DFT results

α-Sn in Fd-3m by PBE+D3 -> stiffness matrix element C33 58.9 GPa, stiffness matrix element C44 27.6 GPa, stiffness matrix element C66 27.6 GPa; vs lab value: C44 = 36.2 GPa (semiconducting form)
CaZn2P2 in P-3m1 by r2SCAN+D3 -> calculated Eg 1.09 eV
Mg4Nb2O9 in P-3c1 by BLYP -> optical dielectric constant 3.98
rock-salt NaF by DFT (r2SCAN) -> frequency of the highest optical mode at Γ with LO–TO splitting 420 cm⁻¹, ωLO(Γ) 420 cm⁻¹; vs lab value: zone-centre LO phonon = 422 cm⁻¹ (single crystal)
defect chalcopyrite HgGa2S4 in I-4 by DFT-PBE -> cell parameter a 5.646 angstrom, cell parameter along the c axis 10.419 angstrom; vs lab value: a = 5.507, c = 10.23 Å (defect chalcopyrite, 298 K)
Cd2Re2O7 in Fd-3m by RPBE -> ΔHf -1.21 eV/atom
EuF2 in Fm-3m by DFT-PBE -> cell parameter a 5.878 angstrom; vs lab value: a = 5.84 Å (powder diffraction)
chalcopyrite AgGaS2 in I-42d by HSE06+D3 -> calculated Eg 2.36 eV; vs lab value: band gap = 2.75 eV (298 K)
rock-salt YbAs by revTPSS -> ΔHf -1.29 eV/atom; vs lab value: formation enthalpy = -61.8 kcal/mol (NaCl structure)
YAH (YAlO3) by vdW-DF2 -> calculated minimum direct band gap 3.84 eV
hexagonal WC in P-6m2 by r2SCANh -> volume per atom 10.3 Å³/atom; vs lab value: volume = 10.32 Å³/atom (diffraction)
Ni3(BO3)2 in Pnnm by PBE+D3 (remark: D3 may have made this false) -> volume per atom 9.1 Å³/atom; vs lab value: volume = 9.07 Å³/atom (diffraction)
α-Sm in R-3m by AM05 -> longitudinal sound velocity 3.01 km s⁻¹, shear sound velocity 1.77 km s⁻¹, Debye temp. 183 K; vs lab value: longitudinal speed of sound = 2.89 km/s, transverse speed of sound = 1.618 km/s (293 K), Debye temperature = 169 K (low-temperature limit)
orthorhombic DyFeO3 by PBE+U (remark: of the electrons alone, at long wavelengths) -> index of refraction (n) 2.51, optical anisotropy Δn 0.0783; vs lab value: size of the birefringence = 0.034 (orthorhombic perovskite, at 633 nm)
oldhamite (CaS) by PBE0 -> calculated Eg 4.11 eV; vs lab value: band gap = 4.4 eV (indirect)
L12 TaRh3 by RPBE -> volume per atom 15.0 Å³/atom; vs lab value: volume = 14.38 Å³/atom (diffraction)
RbH2PO4 in I-42d by DFT-PBEsol -> volume per atom 13.0 Å³/atom; vs lab value: RbH2PO4 (Fdd2): volume = 13.04 Å³/atom (diffraction)
cristobalite-type BPO4 in I-4 by revPBE -> ΔHf -2.13 eV/atom
rutile MnF2 in P42/mnm by r2SCAN+rVV10 (remark: without LO-TO splitting) -> highest phonon wavenumber at q = 0 (without LO–TO splitting) 484 cm⁻¹; vs lab value: highest zone-centre phonon = 476 cm⁻¹ (polarized Raman scattering at room temperature)
FeOCl in Pmmn by r2SCAN+D4 (remark: in its own antiferromagnetic order) -> net magnetic moment μ 0.00 μB per atom
CsB3O5 in P212121 by r2SCAN+rVV10 -> volume per atom 13.1 Å³/atom; vs lab value: volume = 13.49 Å³/atom (diffraction)
Ag7AsS6 in P213 by PBE0 -> calculated minimum direct band gap 2.26 eV
ZnCr2Se4 in Fd-3m by DFT (r2SCAN) -> volume per atom 20.9 Å³/atom
rock-salt PbSe in Fm-3m by optB88-vdW -> calculated minimum direct band gap 0.44 eV; vs lab value: smallest direct gap = 0.29 eV (rocksalt, 300 K)